Simulation summary

formula  symmetry  system  lab value  functional  remark  top zone-centre optical mode [1/cm]
B3NPAs  P3m1  -  -  PET-OMAD-S (machine-learned potential)  without LO-TO splitting  954
SnSiO4  R-3m  -  -  SevenNet-l3i5 (machine-learned potential)  without LO-TO splitting  1158
Se  P3121  +2% uniaxial strain along [0001]  unstrained Se (P3221): highest zone-centre phonon 237 cm⁻¹ (Raman-active A1 mode)  optB88-vdW  without LO-TO splitting  190
TiN  Fm-3m  at the lattice parameters of ZrN  -  DFT-PBEsol  without LO-TO splitting  269
WS2  -  two-dimensional (2D) nanosheet, in-plane εxx = εyy = +1.5%  -  GFN1-xTB (tight binding)  without LO-TO splitting  440
SiGe  P-3m1  -  Si0.5Ge0.5 (diamond-type random alloy, Fd-3m): highest zone-centre phonon 490 cm⁻¹ (film, 300 K, Raman scattering)  DFT-r2SCAN  without LO-TO splitting  482
MgZnO2  R3m  -  -  DFT-PBEsol  without LO-TO splitting  612
Mo2SSe2Te  P3m1  at 8 GPa  -  PET-OMAD-S+D3(BJ) (machine-learned potential)  without LO-TO splitting  441
Zr4Ta3N7  C2/m  -  -  PET-MAD-S 1.6 (machine-learned potential)  without LO-TO splitting  537
wurtzite GaAs  -  -  GaAs (P63mc): highest zone-centre phonon 267 cm⁻¹ (nanostructure, Raman scattering at room temperature)  PBEsol+D3(BJ)  without LO-TO splitting  276
MgSnO2  P3m1  -  -  DFT-PBE  without LO-TO splitting  531
TaTiSi2  Cmmm  +1.6% (010) biaxial strain  -  DFT-r2SCAN  without LO-TO splitting  357
ZnCl2  -  two-dimensional (2D) nanosheet, in-plane εxx = εyy = +1%  -  revPBE+D3(BJ)  without LO-TO splitting  272
Al2SeS  P-6m2  -2.25% biaxial strain in the (0001) plane, other dimensions held  -  PBE+D3(BJ)  without LO-TO splitting  499
CuAlTi2O6  R3  -  -  DFT-PBEsol  without LO-TO splitting  708
Sr2PbZrO6  Fm-3m  -  -  DFT-PBEsol  without LO-TO splitting  798